First-principles data

When a substitutional arsenic impurity at the germanium site (As_Ge) (site 1 of 2) in tetragonal Si4CGe3 in P-4m2, tetragonal (substitution level 1/12) is calculated with PBEsol, the density of states within about 0.4 eV of the Fermi level is 0.157 states/eV per atom. When the (001) tetragonal ScNbSi surface in P4/nmm, tetragonal (t_film = 14.6 Å) is calculated with TASK, the density of states within about 0.2 eV of the Fermi level is 0.756 states/eV per atom. When triclinic MgSc3N in P1, triclinic is calculated with v2-sregTM, the density of states within about 0.4 eV of the Fermi level is 0.938 states/eV per atom. When the (100) orthorhombic KNa2P surface in Pmmn, orthorhombic (t_film = 19.6 Å) is calculated with HSE12, the calculated smallest direct gap is 0.986 eV. When monoclinic Au3Sn2Sb2 in C2/m, monoclinic is calculated with r2SCAN, the lowest optical phonon at the zone centre (negative if imaginary) is 32.62 cm⁻¹. When a sheet of ZrTiI4 in Cm (1 layer) is calculated with MACE-MPA-0+D3(BJ) (machine-learned potential), the energy of formation is -1.04 eV/atom. We ran r2SCAN on tetragonal LaNi4Si2 in I4/mcm, tetragonal and found that its calculated band gap is 0.00 eV. When monoclinic Sr2Bi2O4BrCl in Pm, monoclinic is calculated with HSE03, the calculated band gap is 4.45 eV. When the (010) surface of Ir2Al8Ge in C2/m (21.4 Å film) is calculated with SevenNet-l3i5 (machine-learned potential), the surface energy is 1.21 J/m2. When rhombohedral RbScS2 in R3m, rhombohedral is calculated with r2SCAN+rVV10, the volume is 24.1 Å³/atom. In experiments on RbScS2 (R-3m), the volume is 23.98 Å³/atom (293 K, diffraction). We ran PBEsol on triclinic Na4Li4HfSnO8 in P-1, triclinic and found that its mean electron mass is 0.45 m_e. When the (110) surface of CoCuInBi in Pmc21 (16.1 Å film) is calculated with PBEsol, the work function is 4.16 eV. When monoclinic Zr2TeSe3 in Cm, monoclinic is calculated with PBEsol, the volume is 21.9 Å³/atom. When In4B4P2Sb5As in Fmm2 is calculated with PBEsol, the density of states within about 0.4 eV of the Fermi level is 0.138 states/eV per atom and the energy of mixing from In2B2PSb3 and In2B2PAs3 in the P-4m2 structure is -0.499 meV/atom. We ran HSE06 on the (110) surface of BaMg in P4/mmm (12.2 Å film) and found that its density of states within about 0.2 eV of the Fermi level is 0.846 states/eV per atom. We ran PBEsol on the (100) orthorhombic InAl2NP2 surface in Imm2, orthorhombic (t_film = 5.6 Å) and found that its ionization energy is 5.47 eV.